Calculated properties

When Sn substituting for In in alpha′-Ag3In [Pm-3m] (1 in 8) is calculated with r2SCAN+rVV10, the energy of substitution is 0.34 eV. We ran HSE06@PBE on Ge3 Si2 Sn1 [I-4m2] and found that its calculated largest eigenvalue gap in the neighborhood of the Fermi level is 0.718 eV and its calculated E_gap (HOMO-LUMO) is 0.718 eV. When a (010)-oriented surface of ZrSi2-type HfGe2 (22.1 Å slab) is calculated with DFT-PBE, the vacuum work function is 4.17 eV. We ran DFT-PBEsol on Mn substituting for Ti in TiPd2Zn [P4/mmm] (25% Mn) and found that its unit-cell parameter a is 3.194 Å, its lattice parameter c is 5.653 Å, its ⟨d⟩ from the doped site to its 10 NNs is 2.723 Å and its volume change per atom is -0.871 %. We ran DFT-PBE on the (100) surface of InAl4Sb5 [Imm2] (4.5 Å film) and found that its specific surface energy is 0.42 J m-2. When the (100) surface of MoPtNi [Imm2] (5.4 Å film) is calculated with DFT-PBEsol, the specific surface energy is 2.67 J m-2. We ran RPBE on a neutral Sr vacancy in cubic SrTiO3 [Pm-3m] (40-atom cell) (remark: doubtful) and found that its net magnetic moment of the simulation cell (spin only) is 0.006 Bohr magnetons. When Br2 Ge1 La2 [R-3m] is calculated with DFT (LDA), the calculated direct gap Eg,dir is 0.408 eV. When Ge1 O8 Si2 Sn1 [C2/m] is calculated with HSE06@PBE, the calculated largest eigenvalue gap in the neighborhood of the Fermi level is 4.512 eV and the calculated E_gap (HOMO-LUMO) is 4.512 eV. When F4 In1 Ti1 [P-43m] is calculated with SevenNet-0 (machine-learned potential), the average volume per atom is 24.9 Å³/atom. We ran DFT-PBE on Pb6 S3 Se1 Te2 [C2/m] and found that its unit-cell parameter a is 14.61 Å, its b lattice parameter is 4.402 Å, its lattice parameter c is 12.46 Å, its density is 7.666 g/cc, its avg. NN distance rNN is 3.053 Å and its ∠(a, c) of the conventional cell is 115.2 deg. We ran PBE+D3(BJ) on a P_Se center (site 2 of 2) in 3R-GaSe (1 out of 14) and found that its calculated largest eigenvalue gap in the neighborhood of the Fermi level is 0.508 eV and its calculated E_gap (HOMO-LUMO) is 0.000 eV. As measured, undoped GaSe (R3m) has a band gap of 2.0 eV.